cubic titanium(110) surface (#225), film thickness 18.6 Å; DFT-PBEsol; mean nearest-neighbour distance 2.809 Å; geometric slab thickness excluding atomic radii 16.96 Å; minimum interatomic distance 2.732 Å
KLaNb2O6 (P4/mmm); DFT (r2SCAN); a-axis lattice constant 4.046 Å; length of lattice vector c 8.012 Å; ρ$_{calc}$ 5.822 g/cm3; mean nearest-neighbour distance 2.170 Å; average distance between La and its 12 nearest neighbours 2.782 Å
tetragonal GeSi$_{5}$N$_{8}$ (#82), S substitutional on N (S$_\text{N}$) (next to 1 Ge and 2 Si), on 1 of 16 sublattice sites; DFT-PBE; computed largest energy gap near the Fermi level 1.643 eV; computed energy gap between occupied and unoccupied states 0.000 eV
tetragonal MgZn$_{4}$S$_{5}$(100) surface (#82), film thickness 4.3 Å; PBEsol+D3; EA 4.10 eV
monoclinic Ta$_{2}$WPtSi$_{3}$Ge (#6); PET-OMat-S (machine-learned potential); polycrystalline shear modulus in the Voigt-Reuss-Hill approximation 50.36 GPa; Young's modulus E in the Hill approximation 138.8 GPa; max. Γ phonon freq. (computed cell) 432.0 cm-1
Hf3ZrS8 (P-3m1), sheet, 2 layers; revPBE; EA 5.16 eV
rhombohedral In$_{2}$GaAl$_{2}$P$_{5}$(11$\bar{2}$0) surface (#160), film thickness 8.0 Å; DFT (r2SCAN); mean nearest-neighbour distance 2.374 Å; geometric slab thickness excluding atomic radii 6.776 Å; minimum interatomic distance 2.318 Å
rutile (titanium dioxide), (101) face, film thickness 5.0 Å; DFT (LDA); E$_{vac}$ − E$_{VBM}$ 7.29 eV [measured: TiO2 (P42/mnm): ionisation energy = 7.36 eV (single crystal, (001) face, photoelectron spectroscopy)]
TaWMo2 (Cmm2), (010) surface, 9.1 Å film; r2SCAN+SOC; density of states within about 0.2 eV of the Fermi energy 0.713 states/eV per atom
ZnAl2Se4 (I-4), Ge substituting for Al (site 1 of 2), 1 in 10; HSE06@PBE; computed largest energy gap near the Fermi level 1.507 eV; computed energy gap between occupied and unoccupied states 0.584 eV; total spin moment m$_{s}$ of the cell 0.990 μ_B; largest on-site spin moment 0.120 μ_B [measured: undoped ZnAl2Se4 (I-4): band gap = 3.68 eV (single crystal, 10 K, direct, from A exciton series limit, E||c, excitonic reflection spectra)]
orthorhombic Sc$_{2}$AlInN$_{4}$ (#25); DFT-PBEsol (remark: doubtful: it includes the strain energy of another functional's geometry); formation energy referenced to the Pmmn phases of ScInN$_{2}$ and ScAlN$_{2}$ 60.54 meV per atom
orthorhombic SnPb$_{2}$SiCGe$_{3}$(010) surface (#38), film thickness 8.3 Å; DFT-PBE (remark: doubtful: it includes the strain energy of another functional's geometry); γ$_{surf}$ 0.70 J/m²